Computed values

formula, space group, system, experiment, method, result
AgAuZnSiS4, "I-4, #82", -, -, DFT-LDA, "computed direct gap Eg,dir 0.669 eV"
monoclinic Cu2SiS3, Cc, at 10 GPa, Cu2SiS3 (Cc) at ambient pressure: band gap = 2.56 eV (powder), PBEsol+D3(BJ), "computed direct gap Eg,dir 1.640 eV"
Ge3Sn3Si2, "Cm, #8", +1.5% isotropic strain within the (001) plane, -, HSE06 hybrid DFT, "computed direct gap Eg,dir 0.671 eV; strain-induced change in total energy 4.024 meV per atom; average in-plane stress (tensile positive) 1.685 GPa"
Pb2Zn2SSe3, "R3m, #160", at the lattice parameters of Pb2Cd2SSe3, -, HISS+SOC, "computed direct gap Eg,dir 1.603 eV"
AgAlO2, Pna21, -, -, HSE06 hybrid DFT, "computed direct gap Eg,dir 2.609 eV; hole eff. mass (directional harmonic avg.) 2.083 m₀"
chalcopyrite cadmium germanium phosphide, "I-42d, #122", "+4.5% biaxial strain in (001), no Poisson relaxation", "CdGeP2 (chalcopyrite, I-42d): band gap = 1.72 eV (300 K, direct, undoped)", r2SCAN meta-GGA, "computed direct gap Eg,dir 0.605 eV"
Ba4PbO5, "I4, #79", at the lattice parameters of Sr4PbO5, -, HSE06 hybrid DFT, "computed direct gap Eg,dir 3.463 eV"
Al2SeSCl2, Pm, +2.4% uniaxial strain along [010], -, GW (G0W0@HSE06), "computed direct gap Eg,dir 5.891 eV; median optical excitation energy 10.11 eV"
Ag2HgGeSOTe2, "P1, #1", "+1% biaxial strain in (001), no Poisson relaxation", -, HSE06 hybrid DFT, "computed direct gap Eg,dir 0.288 eV"
Sr3Mg2Li2As4, P-3m1, -, -, r2SCAN meta-GGA, "computed direct gap Eg,dir 1.847 eV"
Ba2CdN2, I4/mmm, -, -, HSE06@PBE, "computed direct gap Eg,dir 1.219 eV"
MgCdZn2Te4, "P3m1, #156", -, -, TASK, "computed direct gap Eg,dir 2.441 eV"